Calculated properties

[r2SCAN meta-GGA] chalcopyrite-type ZGP: mean atomic volume = 20 Å3/atom [expt.: volume = 20.05 Å³/atom (diffraction)]
[r²SCAN+D3] LuMnO3 in P63cm: calculated E_g (direct) = 1.01 eV [expt.: LuMnO3 (P63cm): smallest direct gap = 1.5 eV (film, direct Tauc plot)]
[BLYP] bcc iron in Im-3m, No. 229: magnetic moment = 2.2 μ_B/atom [expt.: saturation moment per atom = 2.2 μB (bulk)]
[GGA-PBEsol] rock-salt BaSe in Fm-3m: unit cell dimension a = 6.548 Å [expt.: a = 6.6 Å]
[HSE06+D3] FeSO4 in Pnma (remark: D3 may have made this false): calculated energy gap = 4.0 eV
[rVV10] Cr3B4 in Immm: ΔH_f = -0.4 eV per atom [expt.: formation enthalpy = -281.2 kJ/mol, or -0.4163 eV/atom (orthorhombic, 298 K)]
[PBE0] LaCsP₄O₁₂ in P2₁, No. 4: calculated energy gap = 7.9 eV
[PBE+U] Sr3Cr2O8 in R-3m: ΔH_f = -2.6 eV per atom
[revPBE+D3] spinel tricobalt tetroxide (remark: D3 may have made this false): mean atomic volume = 9 Å3/atom [expt.: volume = 9.43 Å³/atom (296 K, diffraction)]
[HISS] filled skutterudite Fe₄CeP₁₂ in Im-3, No. 204, based on the r2SCAN crystal structure: calculated E_g (direct) = 1.68 eV [expt.: band gap = 0.13 eV (filled skutterudite, single crystal, fit to activated behaviour)]
[HSE06 hybrid DFT] K2Si2O5 in Cc: mean atomic volume = 16 Å3/atom [expt.: volume = 15.15 Å³/atom (150 K, diffraction)]
[r²SCAN+rVV10] C15 Ir₂La: mean atomic volume = 19 Å3/atom [expt.: volume = 18.92 Å³/atom (diffraction)]
[DFT-LDA] perovskite potassium nickel trifluoride in Pm-3m, No. 221: shear modulus of a randomly oriented polycrystal = 47.5 GPa, isotropic modulus of elasticity E = 123 GPa, isotropic Poisson ratio ν = 0.299, elastic constant C11 = 195 GPa, elastic constant C12 = 55.8 GPa, elastic constant C13 = 55.8 GPa [expt.: shear modulus = 45.6 GPa (perovskite, 298 K, Hill average of measured single-crystal constants, ultrasonic pulse), Poisson's ratio = 0.273 (cubic perovskite, 298 K, Hill average of measured single-crystal elastic constants, ultrasonic pulse)]
[BEEF-vdW] beta-strontium cyanamide: unit cell dimension a = 4.023 Å, length of lattice vector c = 15.216 Å [expt.: a = 3.973, c = 15.028 Å (293 K, diffraction)]
[HSEsol] osmium(VIII) oxide in C2/c, No. 15: ΔH_f = -0.8 eV per atom [expt.: formation enthalpy = -394.1 kJ/mol (yellow, 298 K)]
[r2SCAN meta-GGA] MgCs₂Ge₃Se₈ in P2₁2₁2₁, No. 19: ΔH_f = -0.9 eV per atom
[DFT-LDA] CsB3O5 in P212121: calculated E_g (direct) = 5.71 eV [expt.: optical gap = 7.42 eV (absorption edge)]
[optB86b-vdW] filled skutterudite Fe₄LaSb₁₂: shear modulus of a randomly oriented polycrystal = 59.1 GPa, isotropic modulus of elasticity E = 146 GPa, isotropic Poisson ratio ν = 0.236, elastic constant C11 = 201 GPa, elastic constant C12 = 37.8 GPa, elastic constant C13 = 37.8 GPa [expt.: shear modulus = 57 GPa (skutterudite, 298 K, 99% dense), Young's modulus = 141 GPa (ultrasound and nanoindentation), Poisson's ratio = 0.23 (skutterudite, 298 K, 99% dense)]
[rev-vdW-DF2] cubic perovskite cesium tin trichloride: mean atomic volume = 34 Å3/atom [expt.: volume = 33.35 Å³/atom (diffraction)]
[r2SCAN meta-GGA] SnGa₄Se₇ in Pc, No. 7: calculated energy gap = 2.1 eV [expt.: band gap = 2.55 eV (monoclinic, single crystal)]
[HSE06, corrected for spin-orbit coupling] rhombohedral bismuth(III) telluride: calculated E_g (direct) = 0.09 eV [expt.: smallest direct gap = 0.18 eV]
[vdW-DF2] potassium chloride: longitudinal sound speed = 4.17 km s⁻¹, transverse acoustic velocity = 2.33 km s⁻¹, characteristic Debye temperature Θ = 235 K [expt.: longitudinal speed of sound = 3.88 km/s (sylvite), transverse speed of sound = 2.19 km/s (isotropic average), Debye temperature = 230 K (approximate)]
[r²SCAN+D3] LaSbS₂Br₂ in P2₁/c, No. 14: unit cell dimension a = 8.791 Å, b lattice parameter = 9.237 Å, length of lattice vector c = 17.263 Å, beta = 104.41 °
[mBJ] rock-salt strontium telluride, cell and ions relaxed in r2SCAN+rVV10: calculated energy gap = 2.4 eV [expt.: smallest direct gap = 3.6 eV (optical spectroscopy)]
[RPBE] titanium oxybromide in Pmmn, No. 59 (remark: it relaxed far from the starting structure): unit cell dimension a = 3.415 Å, b lattice parameter = 4.106 Å, length of lattice vector c = 9.851 Å [expt.: a = 3.485 Å (short in-plane axis, on the paper's own axes)]
[RPBE] Y-123 (Y-123): elastic constant C33 = 95.8 GPa, elastic constant C44 = 42.2 GPa, elastic constant C66 = 74.4 GPa
[B3LYP] B2 RuTi in Pm-3m, No. 221: mean atomic volume = 15 Å3/atom [expt.: volume = 14.47 Å³/atom (diffraction)]
[HSEsol] ZrO2 in P42/nmc: electronic part of the relative permittivity (ε_el) = 4.80 [expt.: electronic permittivity = 4.9 (tetragonal, average over directions)]
[GGA-PBEsol] barium copper sulfur fluoride in P4/nmm, No. 129: ΔH_f = -2.1 eV per atom
[PBE0] half-Heusler yttrium platinum antimonide: calculated E_g (direct) = 1.47 eV [expt.: band gap = 0.16 eV (high-temperature resistivity)]
[MS2] trinickel tetrasulfide in Fd-3m, No. 227: unit cell dimension a = 9.487 Å [expt.: a = 9.471 Å]
[B3LYP] HgIn2Te4 in I-42m, on the r2SCAN+rVV10 structure: calculated energy gap = 1.4 eV [expt.: band gap = 0.9 eV (defect stannite, single crystal, 300 K, direct, E perpendicular to c, electroreflectance)]